First-principles data

Task: estimate the PET-OMat-S+D3(BJ) (machine-learned potential) result for HfSe₄Zr (I4̄m2, tetragonal) ([001] axis strained uniaxially by -1.5%).
Answer: energy difference ΔE with respect to the unstrained lattice 0.800 meV per atom and uniaxial tensile stress (negative in compression) -0.703 GPa

Q: What does GGA-PBE give for NbO₆Pb₂Sc (P4/mmm, tetragonal) (remark: doubtful: it includes the strain energy of another functional's geometry)?
A: The heat of formation is -2.25 eV per atom.

Task: estimate the HSE06@PBE result for Al₂GaInP₄ (Cm, monoclinic) (biaxially strained by -1.5% in the (001) plane).
Answer: computed lowest direct band-gap energy E_dir 2.513 eV

When Rh (Fm-3m) is measured, the volume is 13.75 Å³/atom (diffraction).
Q: What does GGA-PBEsol give for fcc Rh?
A: The V/N is 13.6 Å³ per atom.

Task: estimate the GGA-PBE result for CrLa₂O₆ (I4̄2m, tetragonal).
Answer: D_calc 4.903 g/cm³, average distance from each atom to its closest neighbor 2.000 Å, unit-cell parameter a 4.299 Å, cell length c 15.61 Å and average nearest-neighbor distance at the 4-coordinate Cr site 1.653 Å

Task: estimate the GGA-PBEsol result for Mg₆S₄SeTe (P3, trigonal) (-3.6% biaxial strain in (0001), no Poisson relaxation).
Answer: average distance from each atom to its closest neighbor 2.421 Å, minimum first-shell coordination distance d_min of Te 2.678 Å and d_max from Te to its first coordination shell 2.746 Å

Q: What does MACE-MPA-0 (machine-learned potential) give for BCMn (P6̄m2, hexagonal)?
A: The bulk modulus K is 235 GPa.

Q: What does PET-OMat-S (machine-learned potential) give for TiCoPd3Si10 (R3m)?
A: The V/N is 15.6 Å³ per atom.

Q: What does GGA-PBE give for BaO₆SnZr₂ (Cmcm, orthorhombic)?
A: The heat of formation is -2.87 eV per atom.

Task: estimate the PBE+D4 result for SSeZn₂ (P3m1, trigonal) (P3m1 site ordering, fraction of unlike pairs = 12%) (remark: doubtful: it includes the strain energy of another functional's geometry).
Answer: total-energy difference E − E(ordered P63mc) -0.128 meV per atom

Q: What does PET-MAD-S 1.6 (machine-learned potential) give for O₄TiW (I4̄m2, tetragonal) (biaxially strained by -2.25% in the (001) plane)?
A: The energy difference ΔE with respect to the unstrained lattice is 24.10 meV per atom and the average in-plane stress (σ_xx + σ_yy)/2 (tensile > 0) is -16.40 GPa.

Task: estimate the PBE0@PBE result for a sheet of WTe2 (+0.8% biaxial strain in its plane).
Answer: ionisation energy 5.26 eV

Task: estimate the DFT-LDA result for GaO₁₀Sb₄V (Cm, monoclinic) (biaxially strained by -2.4% in the (001) plane) (remark: doubtful).
Answer: conduction-band effective mass 3.33 m_e

Q: What does GGA-PBEsol give for In₃O₆Sc (R3, rhombohedral) (remark: doubtful: it includes the strain energy of another functional's geometry)?
A: The heat of formation is -2.10 eV per atom.

Task: estimate the GGA-PBE result for Au₂PdSn (P3m1, trigonal) (at 8 GPa).
Answer: average DOS within approximately ±0.2 eV of the Fermi level 0.336 states/eV per atom

Task: estimate the WC result for Hg₂S₃SeZn₂ (P3m1, trigonal) (remark: doubtful: it includes the strain energy of another functional's geometry).
Answer: heat of formation -0.45 eV per atom

Q: What does HSE06 hybrid DFT give for AlN₃Sc₂ (P3̄m1, trigonal) ([112̄0] axis strained uniaxially by +2%)?
A: The computed bandgap energy is 1.29 eV.

Task: estimate the PBE+D3(BJ) result for CdSn2ZnO4 (P4mm) (at 3 GPa).
Answer: relative change in volume ΔV/V_0 -7.476 %

Q: What does DFT-LDA give for CrNaSe₂ (R3̄m, rhombohedral) (remark: without LO-TO splitting)?
A: The highest phonon wavenumber at q = 0 (without LO–TO splitting) is 272 cm⁻¹.

Q: What does r2SCAN meta-GGA give for O₉Pb₃SnTi₂ (Pm, monoclinic) (biaxially strained by +1.5% in the (001) plane)?
A: The unit-cell parameter a is 5.827 Å, the b-axis length is 4.033 Å, the cell length c is 8.849 Å, the D_calc is 8.137 g/cm³, the average distance from each atom to its closest neighbor is 2.033 Å and the minimum first-shell coordination distance d_min of Ti is 1.780 Å.

Q: What does r2SCAN meta-GGA give for BN₂Sc (P3m1, trigonal)?
A: The heat of formation is -0.84 eV per atom.

Q: What does PET-MAD-S 1.6 (machine-learned potential) give for Cd2Hg5Se7 (R3m)?
A: The Hill-averaged shear modulus G_H is 13.10 GPa, the modulus of elasticity (Hill average) is 35.94 GPa, the C11 is 69.57 GPa, the C12 is 38.04 GPa, the C13 is 32.99 GPa and the C33 is 73.07 GPa.

In experiments on SZn (F-43m), the volume is 19.84 Å³/atom (diffraction).
Task: estimate the Stillinger-Weber (force field) result for zinc-blende SZn (F4̄3m, cubic).
Answer: V/N 19.8 Å³ per atom

Q: What does GGA-PBE give for CsMo₂O₈Sc (P3̄m1, trigonal) ([11̄00] axis strained uniaxially by +0.5%)?
A: The mean ε_trans is -0.180 %.

Task: estimate the PBEsol+D3 result for AlAs₄GaIn₂ (Pm, monoclinic) (biaxially strained by +2.25% in the (010) plane).
Answer: V/N 26.1 Å³ per atom

Task: estimate the r2SCAN meta-GGA result for Si₂TiV (Pmm2, orthorhombic) (+2.4% biaxial strain in (010), no Poisson relaxation).
Answer: computed bandgap energy 0.00 eV

Q: What does GGA-PBEsol give for Cr₂FeNRu (P4/mmm, tetragonal) (biaxially strained by -1% in the (110) plane)?
A: The relative change in the (110) interplanar spacing is 0.718 %.

Task: estimate the GGA-PBE result for Ge₂HfO₈Si (Pmmm, orthorhombic) (at 7.5 GPa).
Answer: conduction-band effective mass 0.37 m_e

Q: What does GGA-PBEsol give for BiBr₆Cs₂Li (Fm3̄m, cubic) (uniaxial strain ∥ [111]: +1%, transverse dimensions constant)?
A: The hole effective mass m_h* harmonically averaged over directions is 1.464 m_e, the energy difference ΔE with respect to the unstrained lattice is 0.281 meV per atom and the uniaxial tensile stress (negative in compression) is 0.309 GPa.

Task: estimate the rSCAN result for AgAu₄In₂Sn (Pmm2, orthorhombic) ([100] axis strained uniaxially by -2.25%).
Answer: computed bandgap energy 0.00 eV

Q: What does RPBE give for Cd₄MgO₅ (I4̄, tetragonal)?
A: The conduction-band effective mass is 0.11 m_e.

Task: estimate the GGA-PBEsol result for LaLuO₃ (P3m1, trigonal).
Answer: heat of formation -3.45 eV per atom